Calculated properties

tetragonal potassium metaborate (I-42d)
functional: PBEsol
formation energy: -2.1 eV/atom
expt.: KBO2 (R-3c): formation enthalpy = -981.6 kJ/mol (298.15 K)

Na2YBiTeSe3 (Pm)
functional: PET-MAD-S 1.6 (machine-learned potential)
formation energy: -1.3 eV/atom

hexagonal YZn<sub>2</sub> (P-62m)
functional: r2SCAN+SOC
formation energy: -0.4 eV/atom
expt.: YZn2 (Imma): formation enthalpy = -143.8 kJ/mol (powder, 298 K, zinc vapour pressure by dew point)

rhombohedral YInS<sub>3</sub> (R3c)
functional: PBEsol
formation energy: -1.3 eV/atom

Pt5AgSi (P4/mmm)
functional: PET-OMat-S (machine-learned potential)
formation energy: -0.3 eV/atom

tetragonal LaNiSiN (P4/nmm)
functional: TPSS
remark: doubtful: it includes the strain energy of another functional's geometry
formation energy: -1.1 eV/atom

orthorhombic AgCu<sub>2</sub> (Immm)
functional: LDA
remark: doubtful: it includes the strain energy of another functional's geometry
formation energy: 0.1 eV/atom

orthorhombic Mg<sub>2</sub>MnHf<sub>3</sub>Ir<sub>6</sub> (Immm)
functional: PET-OMat-S (machine-learned potential)
formation energy: -0.8 eV/atom